We ran PBE on Au3SbS3 in R3c and found that its calculated band gap is 0.98 eV.
We ran PBE on the zirconium tungsten molybdenum nitride ZrWMo₂N₄ in P2/m, No. 10 (-2% equibiaxial strain in (010)) and found that its calculated band gap is 0.00 eV.
We ran PBE on ordered CdS₀.₅Te₀.₅ in R3m, No. 160 (remark: doubtful: the gap is so narrow that the bands may be crossed or inverted) and found that its calculated band gap is 0.04 eV.
We ran HSE06@PBE on K₄BePAs in R3m, No. 160 and found that its calculated band gap is 1.59 eV.
We ran HSE06@PBE on Mg₃S₂Se in P-3m1, No. 164 (-1% equibiaxial strain in (11-20)) and found that its calculated band gap is 3.00 eV.
We ran PBEsol on the Co-Pt-Ni compound CoPtNi in Imm2, No. 44 (+2% biaxial strain in (001), no Poisson relaxation) and found that its calculated band gap is 0.00 eV.
We ran PBE on SnTe in Pmmn (on the lattice of GeTe) and found that its calculated band gap is 0.00 eV. Experimentally, unstrained SnTe (NaCl type, Fm-3m) has a band gap of 0.3 eV.
We ran PBE0@PBE on Li5Cl4Br in Immm and found that its calculated band gap is 7.67 eV.
We ran PBE0@PBE on the hafnium zirconium tin sulfide Hf₂Zr₂SnS₁₀ in P-3m1, No. 164 (+0.75% equibiaxial strain in (0001)) and found that its calculated band gap is 2.43 eV.
We ran RPBE on zirconium(IV) sulfide in P4₂/nmc, No. 137 and found that its calculated band gap is 0.82 eV. Experimentally, ZrS2 (P-3m1) has a band gap of 1.68 eV (n-type).
We ran PBEsol0 on InAlO3 in P63/mmc (-0.5% uniaxial strain along [0001]) and found that its calculated band gap is 4.65 eV.
When ordered Al₁.₅Ga₀.₅O₃ in R-3, No. 148 (ordered, space group R-3, 50% unlike pairs) is calculated with PBEsol, the calculated band gap is 4.82 eV. Measurements on Al1.5Ga0.5O3 (alloy, R-3c) find a band gap of 7.88 eV (film, XPS energy-loss onset).
When NaMgLaMoO6 in F-43m is calculated with revTPSS, the calculated band gap is 1.96 eV.
We ran PBEsol on the hafnium titanium copper germanide HfTiCu₂Ge₂ in Cmmm, No. 65 and found that its calculated band gap is 0.00 eV.
We ran HSE06@PBE on AlB₂P₂As in Imm2, No. 44 (-1% uniaxial strain parallel to [010]) (remark: doubtful: the step to a band edge, which was taken from another method's bands, may not hold here) and found that its calculated band gap is 0.99 eV.
When ferrous iodide in P4/mmm, No. 123 (same cell size and shape as CuI₂) is calculated with PBE+D3(BJ), the calculated band gap is 0.00 eV.
We ran PBE on BaPt2S3 in P41212 (+1.6% biaxial strain in the (001) plane, other dimensions held) and found that its calculated band gap is 0.87 eV.
We ran r2SCAN on the yttrium scandium aluminum oxide Y₂ScAlO₆ in P4/mmm, No. 123 and found that its calculated band gap is 2.93 eV.
When the calcium magnesium germanide CaMgGe in F-43m, No. 216 (-3% biaxial strain in (111), no Poisson relaxation) is calculated with HSE06@PBE, the calculated band gap is 1.08 eV.
We ran HSE06@PBE on BaPbSn2O6 in P4/mmm (-0.8% uniaxial strain along [110]) and found that its calculated band gap is 2.90 eV.
We ran PBEsol on Li₂SbNbO₆ in R-3, No. 148 (uniaxial strain ∥ [11-20]: +2%, transverse dimensions constant) and found that its calculated band gap is 2.74 eV.
When Ti3HfCP3 in R3m is calculated with r2SCAN, the calculated band gap is 0.00 eV.
When copper diselenite in C2/c, No. 15 (+1.5% equibiaxial strain in (010)) is calculated with rev-vdW-DF2 (remark: not the ground state; doubtful: the gap is so narrow that the bands may be crossed or inverted), the calculated band gap is 0.07 eV.
We ran LDA on the cobalt palladium silicide CoPd₂Si₆ in I4/mmm, No. 139 (same cell size and shape as CoNi₂Si₆) and found that its calculated band gap is 0.00 eV.